Calculated properties

Calculations on Zr3Si3N8 (No. 174) with PET-OMat-S (machine-learned potential) yield a Voigt–Reuss–Hill shear modulus of 36.28 GPa, a Hill-averaged Young's modulus of 99.41 GPa, an elastic constant C11 of 169.4 GPa, an elastic constant C12 of 123.7 GPa, an elastic constant C13 of 71.42 GPa and an elastic constant C33 of 282.1 GPa.
With PBEsol, we obtain for Ca2ScNbO6 (calcium scandium niobium oxide) (No. 25) a Voigt–Reuss–Hill shear modulus of 45.35 GPa, a Hill-averaged Young's modulus of 119.6 GPa, a Poisson's ratio from the Hill-averaged bulk and shear moduli of 0.319, a longitudinal wave speed c_L in a polycrystal of 6.540 km/s and a transverse elastic wave velocity in the polycrystal of 3.374 km/s.
With MACE-MPA-0 (machine-learned potential), we obtain for KMgYN2 (potassium magnesium yttrium nitride) (No. 115) a Voigt–Reuss–Hill shear modulus of 20.69 GPa, a Hill-averaged Young's modulus of 53.53 GPa, an elastic constant C11 of 94.84 GPa, an elastic constant C12 of 61.93 GPa, an elastic constant C13 of 11.54 GPa and an elastic constant C33 of 60.78 GPa.
With PET-OMat-S (machine-learned potential), we obtain for NdFeCuSi3 (neodymium iron copper silicide) (No. 187) a Voigt–Reuss–Hill shear modulus of 64.37 GPa, a Hill-averaged Young's modulus of 165.1 GPa, an elastic constant C11 of 190.6 GPa, an elastic constant C12 of 88.74 GPa, an elastic constant C13 of 75.62 GPa and an elastic constant C33 of 291.4 GPa.
Calculations on TlSbSn2O6 (No. 38) with MACE-MPA-0 (machine-learned potential) yield a Voigt–Reuss–Hill shear modulus of 49.56 GPa, a Hill-averaged Young's modulus of 128.4 GPa, a Poisson's ratio from the Hill-averaged bulk and shear moduli of 0.296, a longitudinal wave speed c_L in a polycrystal of 4.748 km/s, a transverse elastic wave velocity in the polycrystal of 2.558 km/s and a Debye temperature Θ_D from the average sound velocity of 349.0 K.
With SevenNet-0 (machine-learned potential), we obtain for Hg6S5Se (No. 156) a Voigt–Reuss–Hill shear modulus of 11.68 GPa, a Hill-averaged Young's modulus of 32.31 GPa, an elastic constant C11 of 63.09 GPa, an elastic constant C12 of 41.32 GPa, an elastic constant C13 of 34.40 GPa and an elastic constant C33 of 70.24 GPa.
Calculations on WRe intermetallic (No. 65) with MACE-MPA-0 (machine-learned potential) yield a Voigt–Reuss–Hill shear modulus of 114.3 GPa, a Hill-averaged Young's modulus of 307.5 GPa, a Poisson's ratio from the Hill-averaged bulk and shear moduli of 0.345, a longitudinal wave speed c_L in a polycrystal of 4.922 km/s, a transverse elastic wave velocity in the polycrystal of 2.393 km/s and a Debye temperature Θ_D from the average sound velocity of 321.8 K. When W0.50Re0.50 (alloy, D8b (sigma), P42/mnm) is measured, the Debye temperature is 327 K (calorimetric, low-temperature limit).
Calculations on Al with SevenNet-0 (machine-learned potential) yield a Voigt–Reuss–Hill shear modulus of 22.25 GPa, a Hill-averaged Young's modulus of 61.13 GPa, a Poisson's ratio from the Hill-averaged bulk and shear moduli of 0.374, a longitudinal wave speed c_L in a polycrystal of 6.368 km/s, a transverse elastic wave velocity in the polycrystal of 2.859 km/s and a Debye temperature Θ_D from the average sound velocity of 377.4 K. In experiments on it, the shear modulus is 26.1 GPa, the Young's modulus is 69 GPa (293 K), the Poisson's ratio is 0.345 (293 K, isotropic aggregate), the longitudinal speed of sound is 6300 m/s, or 6.3 km/s (typical value), the transverse speed of sound is 3.04 km/s (298 K) and the Debye temperature is 428 K (compiled low-temperature limit).
With Stillinger-Weber (force field), we obtain for Cd4STe3 (Pmm2) a Voigt–Reuss–Hill shear modulus of 22.86 GPa, a Hill-averaged Young's modulus of 58.86 GPa, a Poisson's ratio from the Hill-averaged bulk and shear moduli of 0.287, a longitudinal wave speed c_L in a polycrystal of 3.664 km/s, a transverse elastic wave velocity in the polycrystal of 2.002 km/s and a Debye temperature Θ_D from the average sound velocity of 210.6 K.
Calculations on TlCl (Fm-3m) with PET-OMAD-S (machine-learned potential) yield a Voigt–Reuss–Hill shear modulus of 6.10 GPa, a Hill-averaged Young's modulus of 16.79 GPa, an elastic constant C11 of 49.85 GPa, an elastic constant C12 of 9.04 GPa, an elastic constant C44 of 1.86 GPa and a Poisson's ratio from the Hill-averaged bulk and shear moduli of 0.377. In the lab, TlCl (CsCl type, Pm-3m) shows a shear modulus of 9.24 GPa (300 K, Hill average from single-crystal constants, ultrasonic pulse) and a Poisson's ratio of 0.33 (300 K, Hill average from single-crystal constants, ultrasonic pulse). In the lab, TlCl (Pm-3m) shows a Young's modulus of 24 GPa.
With MACE-MPA-0 (machine-learned potential), we obtain for LaGe2TaO8 (No. 119) a Voigt–Reuss–Hill shear modulus of 63.75 GPa, a Hill-averaged Young's modulus of 170.0 GPa, an elastic constant C11 of 280.3 GPa, an elastic constant C12 of 59.50 GPa, an elastic constant C13 of 127.2 GPa and an elastic constant C33 of 395.7 GPa.
Calculations on Y2Ge2O7 (No. 12) with PBEsol yield a Voigt–Reuss–Hill shear modulus of 47.03 GPa, a Hill-averaged Young's modulus of 125.7 GPa, a Poisson's ratio from the Hill-averaged bulk and shear moduli of 0.337, a longitudinal wave speed c_L in a polycrystal of 6.381 km/s and a transverse elastic wave velocity in the polycrystal of 3.167 km/s.